| Compound | Space group | Case | Theory | Remark | Result | experimental value |
|---|---|---|---|---|---|---|
| iridium carbide (Ir4C) | Pm-3m, #221 | - | DFT (LDA) | - | calculated bandgap energy 0.00 eV | - |
| cubic ZrO2 | Fm-3m, #225 | - | DFT (r2SCAN) | - | mean atomic volume 11.0 A^3/atom | volume = 10.99 Å³/atom (diffraction) |
| Ni-Cu compound NiCu9 | P-6m2, #187 | - | DFT (r2SCAN) | - | length of lattice vector a 2.513 angstrom; lattice parameter c 20.77 angstrom; calculated density 9.217 g/cm^3; average nearest-neighbor distance ⟨dNN⟩ 2.509 angstrom | - |
| indium fluoride (InF3) | R-3c, #167 | started as R-3c | LAK | doubtful: it includes the strain energy of another functional's geometry | enthalpy of formation -2.98 eV per atom | formation enthalpy = -1189.9 kJ/mol (298 K) |
| Co-Ni-Cu compound Co3Ni4Cu3 | P3m1, #156 | -3% biaxial strain in the (0001) plane, other dimensions held | DFT-PBEsol | - | average nearest-neighbor distance ⟨dNN⟩ 2.390 angstrom; shortest Co–X distance (X in the first shell) 2.378 angstrom; d_max from Co to its first coordination shell 2.498 angstrom | - |
| n = 2 Ruddlesden–Popper Sr3Ti2O7 | - | - | hybrid DFT (HSE06) | - | calculated smallest valence-to-conduction band gap at the same k-point 3.621 eV | - |
| Rb2SbNbO6 | Fm-3m, #225 | - | DFT (r2SCAN) | - | polycrystalline longitudinal sound velocity 7.600 km s⁻¹; shear sound speed (polycrystalline) 4.608 km s⁻¹; Debye temperature ΘD from the average sound velocity 643.7 K | - |
| anti-Ruddlesden-Popper Sr4Sb2O | I4/mmm, #139 | - | DFT-PBE | doubtful | relative permittivity εr (electronic contribution, averaged over directions) 9.102; static refractive index n(0) averaged over directions 3.017 | - |
| hcp Co | P63/mmc | - | CHGNet 0.3.0 (machine-learned potential) | without LO-TO splitting | highest phonon wavenumber at q = 0 (without LO–TO splitting) 168 cm⁻¹ | - |
| MoSeTe | R3m, #160 | +3% shear strain between [1-100] and [0001] | DFT (LDA) | doubtful | me* 0.52 m_e | - |
| TlGaF4 | I-4m2 | - | DFT-PBE | - | calculated bandgap energy 4.29 eV | - |
| strontium titanium hafnium oxide (SrTi2HfO6) | R32, #155 | at 3 GPa | DFT-PBE | - | length of lattice vector a 5.570 angstrom; lattice parameter c 13.05 angstrom; calculated density 6.504 g/cm^3; average nearest-neighbor distance ⟨dNN⟩ 2.022 angstrom; shortest Hf–X distance (X in the first shell) 2.041 angstrom; d_max from Hf to its first coordination shell 2.041 angstrom | - |
| aluminum tungsten nitride (AlWN2) | P-3m1, #164 | - | PET-OMat-S (machine-learned potential) | without LO-TO splitting | highest phonon wavenumber at q = 0 (without LO–TO splitting) 699 cm⁻¹ | - |
| 3R-WS2 | R3m, #160 | +2.4% shear strain between [1-100] and [0001] | PBE+D3(BJ) | without LO-TO splitting | highest phonon wavenumber at q = 0 (without LO–TO splitting) 433 cm⁻¹ | WS2 (P63/mmc): highest zone-centre phonon = 438 cm⁻¹ (at 300 K, by infrared reflectance, on a pressed pellet) |
| Tm-Fe-Co compound Tm2Fe12Co5 | R-3m, #166 | - | DFT-PBE | - | mean atomic volume 13.2 A^3/atom | - |
| hafnium titanium sulfide (Hf3TiS8) | P-4m2, #115 | - | DFT-PBE | - | enthalpy of formation -1.20 eV per atom | - |